First-principles data

Calculations on LuInO3 in P2_1/m, #11 with DD-RSH-CAM+SOC yield a calculated smallest direct gap of 5.318 eV. Calculations on Ba2Lu2O5 in P4/mmm, #123 (at a pressure of 8 GPa) with HSE06 yield a calculated smallest direct gap of 3.567 eV. Calculations on RbKNaP in P6_3mc, #186 with PBEsol yield a calculated smallest direct gap of 0.347 eV. Calculations on CsVBr6 in C2/m, #12 with DD-r²SCANH yield a calculated smallest direct gap of 1.468 eV. In the lab, Ba2CaWO6 (I4/m) shows an optical gap of 3.6 eV (at room temperature, from the onset of optical absorption). With RS-DDH, we obtain for Ba2CaWO6 in I4/m a calculated smallest direct gap of 4.839 eV. With HSE06, we obtain for PbZn3Se3Te in P3m1, #156 (at the lattice parameters of CdZn3Se3Te) a calculated smallest direct gap of 1.564 eV. With DD-RSH-CAM, we obtain for thallium tantalum selenide in I-43m, #217 (at the lattice parameters of Tl3TaS4) a calculated smallest direct gap of 2.340 eV. With LC-ωPBE+SOC, we obtain for In2Al5Sb4As3 in R3m, #160 (at a pressure of 2 GPa) a calculated smallest direct gap of 5.467 eV.